Calculated properties

| formula | symmetry | theory | remark | result | measured |
|---|---|---|---|---|---|
| YPtAs | P6<sub>3</sub>/mmc | DFT (PBE) | - | cell volume per atom 21 A^3/atom | - |
| KTiF<sub>3</sub> | Pnma | r2SCAN+U | - | ρ<sub>calc</sub> 3.23 g/cc; energy above the convex hull of competing phases 36 meV atom⁻¹ | - |
| Na<sub>2</sub>LiAuO<sub>2</sub> | Ibam | HSE06+D3 | - | net magnetization 0.0 μB per atom | - |
| Cu<sub>2</sub>ThSe<sub>3</sub> | Cmc2<sub>1</sub> | r2SCAN+rVV10 | - | net magnetization 0.0 μB per atom | - |
| LiDyTe<sub>2</sub> | P2/m | the free ion's multiplets | - | effective paramagnetic moment μ<sub>eff</sub> of the isolated f-electron ion at room temperature 10.6 Bohr magnetons | - |
| palmierite-type Rb<sub>2</sub>PbMo<sub>2</sub>O<sub>8</sub> | - | HSE06 hybrid DFT | - | computed min. direct gap 4.70 eV | - |
| Mg<sub>3</sub>VO<sub>4</sub> | P4/mmm | r2SCAN meta-GGA | - | ΔH<sub>f</sub> -2.8 eV per atom | - |
| LaFeSb2 | P4/nmm | r2SCAN meta-GGA | - | ρ<sub>calc</sub> 7.15 g/cc; energy above the convex hull of competing phases 90 meV atom⁻¹; energy of cohesion 4.11 eV per atom; Fermi-level density of states 0.39 per eV per atom | - |
| NaTbCl<sub>4</sub> | P-1 | HSE06 hybrid DFT | 4f levels left out | computed VBM–CBM gap 5.8 eV | - |
| RbReO<sub>4</sub> | I4<sub>1</sub>/a | r2SCAN meta-GGA | - | cell volume per atom 19 A^3/atom | - |
| NaPr2RuO6 | P21/c | r2SCAN meta-GGA | - | cell volume per atom 13 A^3/atom | volume 12.89 Å³/atom (diffraction) |
| MoAl12 | Im-3 | r2SCAN meta-GGA | - | cell volume per atom 16 A^3/atom | - |
| Tl<sub>2</sub>LaF<sub>5</sub> | C2/c | DFT (PBE) | - | ρ<sub>calc</sub> 6.51 g/cc; energy above the convex hull of competing phases 17 meV atom⁻¹; energy of cohesion 4.67 eV per atom | - |
| CsPO<sub>3</sub> | P2<sub>1</sub>/c | r2SCAN meta-GGA | - | ΔH<sub>f</sub> -2.5 eV per atom | formation enthalpy -1241 kJ/mol (298.15 K, National Bureau of Standards evaluation) |
| CaMnF<sub>4</sub> | Cmc2<sub>1</sub> | DFT (PBE) | - | ΔH<sub>f</sub> -3.0 eV per atom | - |
| Ba<sub>2</sub>Co<sub>2</sub>As<sub>2</sub>Cl | I4/mmm | r2SCAN+rVV10 | the magnetic order is undecided | maximum local magnetic moment 1.11 Bohr magnetons; saturation magnetic polarisation J<sub>s</sub> 0.00 T; abs(P(E<sub>F</sub>)) 0.0 %; ferromagnetic stabilization energy relative to the lowest competing magnetic order -4 meV per magnetic atom | - |